DFT results

Q: What does DFT-LDA give for InGa2AlAs4 (space group Cm) (+0.75% uniaxial strain along [001])?
A: The lattice parameter along the a axis is 13.39 Å, the b lattice parameter is 4.037 Å, the unit cell dimension c is 7.071 Å, the crystallographic density Dx is 5.124 g/cm³, the mean distance to the closest neighbouring atom is 2.450 Å and the d_min(As–first shell) is 2.414 Å.

Q: What does DFT (r2SCAN) give for ZrTi3N4 (space group Pm-3m) (+2% uniaxial strain along [001], other dimensions held)?
A: The D(E) averaged from about 0.2 eV below to about 0.2 eV above EF is 0.419 states/eV per atom.

Task: estimate the GFN1-xTB (tight binding) result for GeSi3 (space group P3m1) (+3% biaxial strain in the (0001) plane).
Answer: electron effective mass 0.32 m_0

Task: estimate the vdW-DF-cx result for rhombohedral SnTe (tin(II) telluride) (space group R-3m) (in the unit cell of GeTe).
Answer: arithmetic mean of the Voigt and Reuss shear moduli 33.24 GPa, Hill-averaged Young's modulus 88.14 GPa, Poisson's ratio (Voigt–Reuss–Hill average) 0.326, longitudinal sound velocity vl (polycrystalline) 4.180 km s⁻¹, aggregate shear-wave velocity VS 2.124 km s⁻¹ and ΘD (elastic) 234.1 K
Experimentally, unstrained SnTe (Fm-3m) has a shear modulus of 20.8 GPa (isotropic average of measured elastic constants), a Young's modulus of 51.2 GPa (ultrasonic pulse echo), a Poisson's ratio of 0.267 (isotropic average of measured elastic constants), a longitudinal speed of sound of 3250 m/s (ultrasonic pulse echo), a transverse speed of sound of 1750 m/s, or 1.75 km/s (ultrasonic pulse echo) and a Debye temperature of 139 K (high-temperature constant value).

Q: What does DFT (r2SCAN) give for stannite-type Cu2ZnGeTe4 (-1% (100) biaxial strain)?
A: The cell volume per atom is 27.0 Å^3/atom.

Task: estimate the GFN1-xTB (tight binding) result for Ga6AlInP8 (space group Pm) (+0.8% uniaxial strain along [010]).
Answer: strain energy Es 0.411 meV per atom and uniaxial stress (tension positive) 0.737 GPa

Task: estimate the DFT (PBEsol) result for trigonal TaSiC2 (space group P3m1).
Answer: lattice parameter along the a axis 3.214 Å, unit cell dimension c 10.88 Å, crystallographic density Dx 7.950 g/cm³ and mean distance to the closest neighbouring atom 1.960 Å

Q: What does DFT-LDA give for orthorhombic Fe2SiO4 (ferrous orthosilicate) (space group Fmm2) (applied [010]–[100] shear of +4.5%)?
A: The calculated energy band gap is 0.00 eV.

Q: What does r2SCAN+D3(BJ)-ATM give for trigonal magnesium zinc oxide (MgZnO2) (space group P-3m1)?
A: The electron effective mass is 0.35 m_0.

Task: estimate the hybrid DFT (HSE06) result for a sheet of ZrTiSe2Te2 (+1.5% biaxial strain in its plane) (remark: doubtful).
Answer: vacuum work function 4.96 eV

Q: What does PET-OMat-S (machine-learned potential) give for monoclinic Te (tellurium) (space group C2/m) (at 0.5 gigapascals)?
A: The cell volume per atom is 33.2 Å^3/atom.
In the lab, Te (P3221) at ambient pressure shows a volume of 33.77 Å³/atom (diffraction).

Task: estimate the DFT-LDA result for hexagonal zirconium cobalt germanide (ZrCo6Ge6) (space group P6/mmm) (+3% (0001) biaxial strain).
Answer: calculated energy band gap 0.00 eV

Q: What does DFT-LDA give for monoclinic SnO2 (stannic oxide) (space group C2/c)?
A: The cell volume per atom is 15.6 Å^3/atom.
In the lab, SnO2 (P42/mnm) shows a volume of 11.92 Å³/atom (diffraction).

Task: estimate the LDA (VWN) result for 1T-tin(IV) selenide (space group P-3m1).
Answer: calculated lowest direct bandgap 0.625 eV
In experiments on it, the smallest direct gap is 1.62 eV (CdI2 type, single crystal, 300 K, forbidden direct transitions, optical absorption edge).

Q: What does DFT (PBE) give for CuPt-ordered In2PAs (space group R3m) (+1% uniaxial strain along [0001], other dimensions held)?
A: The mean distance to the closest neighbouring atom is 2.613 Å, the d_min(P–first shell) is 2.594 Å and the maximum first-shell bond length around phosphorus is 2.611 Å.

Task: estimate the LDA+U result for tetragonal copper cobalt manganese oxide (Cu2CoMnO4) (space group I-4m2) (+1% (001) biaxial strain).
Answer: calculated energy band gap 0.00 eV

Task: estimate the DFT-LDA result for AlSb (space group F-43m) (-3% biaxial strain in the (001) plane).
Answer: electron effective mass 0.30 m_0
Experimentally, unstrained AlSb (zincblende, F-43m) has an electron mass of 0.39 m_e.

Q: What does DFT-LDA give for PdCoO2 delafossite (+1% (0001) biaxial strain)?
A: The lattice parameter along the a axis is 2.815 Å, the unit cell dimension c is 17.39 Å, the crystallographic density Dx is 8.238 g/cm³, the mean distance to the closest neighbouring atom is 1.897 Å, the d_min(Co–first shell) is 1.875 Å and the maximum first-shell bond length around cobalt is 1.875 Å.
In experiments on unstrained PdCoO2 (3R delafossite, R-3m), a = 2.83, c = 17.73 Å (300 K).

Q: What does PW91 give for tetragonal Na3Cl2Br (space group I4/mmm) (+3% equibiaxial strain in (110), other strain components zero)?
A: The lowest optical-branch frequency at the BZ center (negative for an imaginary mode) is 54.46 cm-1.

Task: estimate the GLLB-SC result for CdZnS2 (space group P63mc) (+1% biaxial strain in the (10-10) plane).
Answer: calculated lowest direct bandgap 2.566 eV

Task: estimate the DFT (PBEsol) result for orthorhombic NaPAsI (space group Pmm2) (in the unit cell of AgPAsI).
Answer: D(E) averaged from about 0.2 eV below to about 0.2 eV above EF 0.283 states/eV per atom and average band velocity magnitude at EF 7.450 10⁵ m/s

Task: estimate the DFT (PBEsol) result for Li4BaN2 (space group I41/amd) (+1% biaxial strain in the (110) plane).
Answer: strain energy Es 0.635 meV per atom and avg. in-plane stress (+ = tension) 0.844 GPa

Task: estimate the DFT (r2SCAN) result for 4H-elemental silver (relaxed from P63/mmc).
Answer: D(E) averaged from about 0.2 eV below to about 0.2 eV above EF 0.264 states/eV per atom, arithmetic mean of the Voigt and Reuss shear moduli 30.56 GPa, Hill-averaged Young's modulus 83.52 GPa, energy relative to the face-centred cubic (fcc) structure 3.62 meV per atom, Poisson's ratio (Voigt–Reuss–Hill average) 0.367 and longitudinal sound velocity vl (polycrystalline) 3.746 km s⁻¹
When Ag (Fm-3m) is measured, the shear modulus is 27 GPa (isotropic) and the longitudinal speed of sound is 3704 m/s (isotropic, derived from tabulated elastic moduli). When Ag (fcc, Fm-3m) is measured, the Young's modulus is 75.8 GPa (average) and the Poisson's ratio is 0.37 (298 K).

Task: estimate the DFT (PBEsol) result for Ta2O5 (space group Cmmm) (+2% uniaxial strain along [010], other dimensions held).
Answer: strain energy Es 6.466 meV per atom and uniaxial stress (tension positive) 7.431 GPa